First-principles data

Compound	Symmetry	Case	Theory	Remark	Result	lab value
RuIr$_{3}$Ni$_{2}$Si$_{3}$	P3m1	uniaxially strained by -2% along [0001]	DFT-r2SCAN	-	unit-cell parameter a 3.876 Å; lattice constant c 9.771 Å; ρ$_{calc}$ 11.48 g/cm^3; average nearest-neighbour interatomic distance 2.349 Å; shortest bond length from Si to its first coordination sphere 2.239 Å; first-shell Si bond distance (max.) 2.657 Å	-
Bi$_{2}$FeAlO$_{6}$	Pmm2	-	rev-vdW-DF2	not the ground state	unit-cell parameter a 3.688 Å; unit-cell parameter b 7.364 Å; lattice constant c 4.707 Å; ρ$_{calc}$ 7.752 g/cm^3; average nearest-neighbour interatomic distance 1.947 Å; shortest bond length from Bi to its first coordination sphere 2.310 Å	-
TiNbCu$_{2}$	Pmm2	under 2 GPa	DFT-PBE	-	unit-cell parameter a 2.720 Å; unit-cell parameter b 4.639 Å; lattice constant c 4.662 Å; ρ$_{calc}$ 7.562 g/cm^3; average nearest-neighbour interatomic distance 2.686 Å; shortest bond length from Nb to its first coordination sphere 2.690 Å	-
Ti$_{2}$Mo$_{2}$CN	I$\bar{4}$m2	under 6 GPa	DFT-r2SCAN	-	unit-cell parameter a 4.224 Å; lattice constant c 8.263 Å; ρ$_{calc}$ 7.066 g/cm^3; average nearest-neighbour interatomic distance 2.013 Å; shortest bond length from Ti to its first coordination sphere 2.037 Å; first-shell Ti bond distance (max.) 2.112 Å	-
TiMoN$_{2}$	P$\bar{6}$m2	-	DFT-PBE	-	unit-cell parameter a 2.868 Å; lattice constant c 5.582 Å; ρ$_{calc}$ 7.173 g/cm^3; average nearest-neighbour interatomic distance 2.156 Å	-
TaWO4	Cmmm	at 5 GPa	DFT-PBEsol	-	unit-cell parameter a 6.966 Å; unit-cell parameter b 7.000 Å; lattice constant c 2.743 Å; ρ$_{calc}$ 10.65 g/cm^3; average nearest-neighbour interatomic distance 1.981 Å	-
rock-salt CaS	Fm$\bar{3}$m	-	DFT-PBE	-	unit-cell parameter a 5.716 Å; ρ$_{calc}$ 2.565 g/cm^3; average nearest-neighbour interatomic distance 2.858 Å	a = 5.69 Å (cubic), density = 2.589 g/cm³ (oldhamite, calculated from X-ray cell)
MgIn$_{2}$GeO$_{6}$	P$\bar{6}$m2	-	DFT-PBE	-	unit-cell parameter a 3.467 Å; lattice constant c 11.81 Å; ρ$_{calc}$ 5.710 g/cm^3; average nearest-neighbour interatomic distance 1.983 Å	-
ordered Si$_{0.5}$Sn$_{0.5}$	P3m1	(0001) in-plane biaxial strain of -1.5%	DFT-PBE	-	unit-cell parameter a 4.194 Å; lattice constant c 10.75 Å; ρ$_{calc}$ 4.465 g/cm^3; average nearest-neighbour interatomic distance 2.570 Å; shortest bond length from Si to its first coordination sphere 2.507 Å; first-shell Si bond distance (max.) 2.640 Å	-
GeC	-	ultrathin sheet	DFT-PBEsol	-	unit-cell parameter a 3.234 Å; average nearest-neighbour interatomic distance 1.867 Å; vertical distance between the top and bottom atoms 0.000 Å; shortest bond length from Ge to its first coordination sphere 1.867 Å; first-shell Ge bond distance (max.) 1.867 Å	-
Ag$_{2}$InSn	P3m1	(0001) in-plane biaxial strain of -1.6%	DFT-PBEsol	-	unit-cell parameter a 3.093 Å; lattice constant c 19.87 Å; ρ$_{calc}$ 9.065 g/cm^3; average nearest-neighbour interatomic distance 2.942 Å; shortest bond length from Sn to its first coordination sphere 2.991 Å; first-shell Sn bond distance (max.) 3.492 Å	-
TiMoSeS	P3m1	+0.75% uniaxial strain along [11-20]	DFT-PBEsol	-	unit-cell parameter a 3.259 Å; lattice constant c 6.587 Å; ρ$_{calc}$ 6.949 g/cm^3; average nearest-neighbour interatomic distance 2.458 Å; shortest bond length from Mo to its first coordination sphere 2.440 Å; first-shell Mo bond distance (max.) 2.605 Å	-
W$_{2}$Co$_{21}$B$_{6}$	Fm$\bar{3}$m	-	DFT-PBE	-	unit-cell parameter a 10.44 Å	a = 10.506 Å (Cr23C6 type (tau))
Ta$_{2}$ReRu	Fm$\bar{3}$m	-	DFT-PBE	-	unit-cell parameter a 6.375 Å; ρ$_{calc}$ 16.64 g/cm^3; average nearest-neighbour interatomic distance 2.761 Å	-
In$_{2}$NAs	R3m	(11$\bar{2}$0) in-plane biaxial strain of +1.5%	DFT-PBE	-	unit-cell parameter a 3.959 Å; lattice constant c 20.32 Å; ρ$_{calc}$ 5.837 g/cm^3; average nearest-neighbour interatomic distance 2.330 Å; shortest bond length from N to its first coordination sphere 2.198 Å; first-shell N bond distance (max.) 2.375 Å	-
hexagonal ZnS	-	-	DFT-r2SCAN	-	unit-cell parameter a 3.804 Å; lattice constant c 6.244 Å; ρ$_{calc}$ 4.135 g/cm^3; average nearest-neighbour interatomic distance 2.333 Å	a = 3.82, c = 6.26 Å (wurtzite 2H, synthetic), density = 4.09 g/cm³ (wurtzite 2H, X-ray density)
L10 NiFe	P4/mmm	-	DFT-PBEsol	-	unit-cell parameter a 2.468 Å; lattice constant c 3.535 Å; ρ$_{calc}$ 8.837 g/cm^3; average nearest-neighbour interatomic distance 2.468 Å	a = 2.533, c = 3.582 Å (diffraction); NiFe (tetrataenite, P4/mmm): density = 8.275 g/cm³ (calculated from cell)
PbTiO$_{3}$	Amm2	(100) in-plane biaxial strain of -2%	DFT-PBE	-	unit-cell parameter a 3.968 Å; unit-cell parameter b 5.585 Å; lattice constant c 5.749 Å; ρ$_{calc}$ 7.902 g/cm^3; average nearest-neighbour interatomic distance 1.993 Å; shortest bond length from Pb to its first coordination sphere 2.446 Å	unstrained PbTiO3 (macedonite, tetragonal perovskite, P4mm): density = 7.82 g/cm³
YBiTe$_{2}$	P3m1	-	PBE+D3(BJ)	-	unit-cell parameter a 4.254 Å; lattice constant c 24.83 Å; ρ$_{calc}$ 7.081 g/cm^3; average nearest-neighbour interatomic distance 3.053 Å; shortest bond length from Te to its first coordination sphere 2.966 Å; first-shell Te bond distance (max.) 3.354 Å	-
RuCoNi$_{2}$Al$_{5}$	Pmm2	-	DFT-PBEsol	-	unit-cell parameter a 4.046 Å; unit-cell parameter b 4.141 Å; lattice constant c 7.929 Å; ρ$_{calc}$ 5.153 g/cm^3; average nearest-neighbour interatomic distance 2.398 Å; shortest bond length from Ru to its first coordination sphere 2.410 Å	-
WMo2N3	P-3m1	-	DFT-r2SCAN	-	unit-cell parameter a 2.849 Å; lattice constant c 17.16 Å; ρ$_{calc}$ 11.51 g/cm^3; average nearest-neighbour interatomic distance 2.172 Å; shortest bond length from W to its first coordination sphere 2.169 Å; first-shell W bond distance (max.) 2.175 Å	-
MgAg$_{2}$SiS$_{4}$	I$\bar{4}$	(001) in-plane biaxial strain of +4.5%	DFT-PBEsol	-	unit-cell parameter a 5.858 Å; lattice constant c 10.00 Å; ρ$_{calc}$ 3.835 g/cm^3; average nearest-neighbour interatomic distance 2.289 Å; shortest bond length from Mg to its first coordination sphere 2.451 Å; first-shell Mg bond distance (max.) 2.451 Å	-
TlBiS$_{2}$	R$\bar{3}$m	under 1.5 GPa	DFT-r2SCAN	-	unit-cell parameter a 4.084 Å; lattice constant c 21.99 Å; ρ$_{calc}$ 7.487 g/cm^3; average nearest-neighbour interatomic distance 2.912 Å; shortest bond length from S to its first coordination sphere 2.831 Å; first-shell S bond distance (max.) 3.157 Å	TlBiS2 (R-3m) at ambient pressure: a = 4.1, c = 21.9 Å (x-ray diffraction)
Pb$_{3}$ZrO$_{5}$	I4/mcm	under 6 GPa	DFT-PBEsol	-	unit-cell parameter a 6.707 Å; lattice constant c 11.93 Å; ρ$_{calc}$ 9.811 g/cm^3; average nearest-neighbour interatomic distance 2.173 Å; shortest bond length from Zr to its first coordination sphere 1.943 Å; first-shell Zr bond distance (max.) 1.943 Å	-
ordered ZnS$_{0.5}$Se$_{0.5}$	P$\bar{4}$m2	(001) in-plane biaxial strain of +2.25%	DFT-r2SCAN	-	unit-cell parameter a 3.992 Å; lattice constant c 5.383 Å; ρ$_{calc}$ 4.680 g/cm^3; average nearest-neighbour interatomic distance 2.388 Å; shortest bond length from Se to its first coordination sphere 2.447 Å; first-shell Se bond distance (max.) 2.447 Å	-
δ-MoN	P6$_{3}$mc	-	DFT-PBEsol	-	unit-cell parameter a 5.680 Å; lattice constant c 5.632 Å; ρ$_{calc}$ 9.282 g/cm^3; average nearest-neighbour interatomic distance 2.134 Å; minimum distance from Mo to any other atom 2.121 Å	a = 5.725, c = 5.608 Å (hexagonal, superstructure cell with doubled axes); MoN (hexagonal): density = 9.18 g/cm³ (theoretical density)
Hf$_{3}$Nb$_{3}$C$_{2}$N$_{4}$	C2/m	-	DFT-r2SCAN	-	unit-cell parameter a 16.51 Å; unit-cell parameter b 3.176 Å; lattice constant c 5.510 Å; ρ$_{calc}$ 10.90 g/cm^3; average nearest-neighbour interatomic distance 2.221 Å; ∠(a, c) of the conventional cell 109.5 degrees	-
InAl$_{5}$Sb$_{6}$	C222	uniaxially strained by +2.4% along [100]	DFT-PBEsol	-	unit-cell parameter a 6.374 Å; unit-cell parameter b 18.52 Å; lattice constant c 6.177 Å; ρ$_{calc}$ 4.466 g/cm^3; average nearest-neighbour interatomic distance 2.690 Å; shortest bond length from Al to its first coordination sphere 2.675 Å	-
RbAuO$_{2}$	Cmcm	(001) in-plane biaxial strain of +1.6%	DFT-PBEsol	-	unit-cell parameter a 4.802 Å; unit-cell parameter b 12.29 Å; lattice constant c 6.006 Å; ρ$_{calc}$ 5.894 g/cm^3; average nearest-neighbour interatomic distance 2.213 Å; shortest bond length from Rb to its first coordination sphere 2.828 Å	RbAuO2 (Cmcm): a = 4.56, b = 12.3, c = 5.96 Å (on the paper's own axes); unstrained RbAuO2 (KCuO2 type, Cmcm): density = 6.2 g/cm³ (X-ray diffraction)
NaCrP$_{2}$O$_{7}$	P2$_{1}$	-	PBE+U	-	unit-cell parameter a 4.872 Å; unit-cell parameter b 8.150 Å; lattice constant c 7.142 Å; ∠(a, c) of the conventional cell 106.8 degrees	-
Ga3Al2N2As3	R3m	-2.25% uniaxial strain along [0001]	DFT-PBE	-	unit-cell parameter a 3.731 Å; lattice constant c 45.18 Å; ρ$_{calc}$ 4.718 g/cm^3; average nearest-neighbour interatomic distance 2.183 Å; shortest bond length from Al to its first coordination sphere 2.197 Å; first-shell Al bond distance (max.) 2.420 Å	-
PrCr3B3	P63/mmc	-	DFT-PBE	-	unit-cell parameter a 3.527 Å; lattice constant c 17.41 Å	-